Computed values

crystal  space group  case  method  result  measured
WScC$_{2}$  #141  -  r²SCAN  bulk elastic modulus 278 GPa  -
ZrCo2Zn  Fm-3m  -  r²SCAN  highest magnetic moment on any atom 1.30 μ_B; magnetic polarization J 0.00 T; absolute value of the spin polarization at E$_{F}$ 0.0 %; min(E$_{non}$-FM) − E$_{FM}$ -106 meV per magnetic atom  -
CdCsAs  #129  -  HSEsol  calculated min. direct gap 0.82 eV; volumetric mass density 5.78 g/cm³  -
Be$_{3}$Ni$_{2}$Ti  #31  -  r²SCAN  cell volume per atom 10 Å³/atom  -
barium fluorozirconate (BaZrF$_{6}$)  #148  -  GGA-PBE  net magnetic moment μ 0.0 μB per atom  -
K$_{2}$Ge$_{4}$Se$_{9}$  #1  -  r²SCAN  formation energy -0.6 eV/atom  -
YZnSi  P63/mmc  -  r²SCAN  bulk elastic modulus 92 GPa  -
CrTlS$_{2}$  #160  -  r2SCAN+rVV10  formation energy -0.9 eV/atom  -
InPtZrLi  #216  -  GGA-PBE  cell volume per atom 18 Å³/atom  -
KAgF2  I41/amd  -  r²SCAN  formation energy -2.0 eV/atom  -
CuY (111) surface  #221  -  r²SCAN  E$_{surf}$ 1.3 J m-2  -
KLaMn4P4  P4/mmm  -  r²SCAN  formation energy -0.9 eV/atom  -
CaTaF7  Cmcm  -  HSE06  cell volume per atom 18 Å³/atom  -
yttrium trifluoride (YF$_{3}$)  #63  -  GGA-PBE  volumetric mass density 4.89 g/cm³; cohesive energy per atom 6.00 eV/atom  YF3 (Pnma): cohesive energy = 6.14 eV per atom (heats of formation); YF3 (orthorhombic YF3 type, Pnma): density = 5.069 g/cm³ (X-ray density, X-ray diffraction)
NH$_{4}$Br$_{2}$  #129  -  r2SCAN+rVV10  volumetric mass density 2.74 g/cm³; cohesive energy per atom 2.94 eV/atom  -
ScAlSi  Cmcm  -  r²SCAN  cell volume per atom 17 Å³/atom  -
Zr$_{4}$H$_{3}$  #141  -  r²SCAN  calculated energy band gap 0.0 eV  -
CrCaAs  #129  -  HSE06  E$_{g}$ (HSE06) 0.14 eV  -
KYGeS4  P21  -  r2SCAN+rVV10  modulus of rigidity (G) 18 GPa; Young's modulus 44 GPa  -
CuAl2-type dimanganese boride  -  -  r²SCAN  highest magnetic moment on any atom 2.61 μ_B; magnetic polarization J 0.03 T; absolute value of the spin polarization at E$_{F}$ 39 %; min(E$_{non}$-FM) − E$_{FM}$ -277 meV per magnetic atom  -
KBC5  I-4m2  -  r²SCAN  formation energy 0.7 eV/atom  -
potassium aluminium hydride (KAlH$_{4}$)  #154  metal: K, role: anode, start: crystal  r²SCAN  specific capacity for potassium down to 0.05 V 1402 mAh/g; relative volume change upon reaction with potassium down to 0.05 V 93 %  -
LiHf2AsSe3  P-1  -  HSE06  calculated energy band gap 0.8 eV  -
RhTeI  P3m1  -  HSE06  calculated min. direct gap 1.54 eV  -
NbEuBa$_{2}$O$_{6}$  #87  -  GGA-PBEsol  Hubbard-I promotion energy of an f electron into empty conduction states 6.9 eV  -
FeRu4Si3  I41/amd  -  r2SCAN+rVV10  highest magnetic moment on any atom 3.27 μ_B; magnetic polarization J 0.49 T; absolute value of the spin polarization at E$_{F}$ 48 %; min(E$_{non}$-FM) − E$_{FM}$ 29.4 meV per magnetic atom  -
AlTi$_{3}$Hf$_{2}$  #187  -  r²SCAN  cell volume per atom 19 Å³/atom  -
ErBi2O4Cl  P4/mmm  -  r2SCAN+rVV10  cell volume per atom 16 Å³/atom  volume = 16.37 Å³/atom (diffraction)
Sn$_{4}$InRb$_{3}$  #63  -  r²SCAN  formation energy -0.3 eV/atom  -
copper(II) telluride (CuTe)  #187  -  HSE06  volumetric mass density 6.11 g/cm³  CuTe (orthorhombic, Pmmn): density = 7.09 g/cm³ (298 K)
W$_{2}$Mg$_{3}$B$_{10}$  #65  -  GGA-PBE  cell volume per atom 9 Å³/atom  -
TiLaSbO$_{6}$  #149  -  HSE06  calculated energy band gap 4.8 eV  -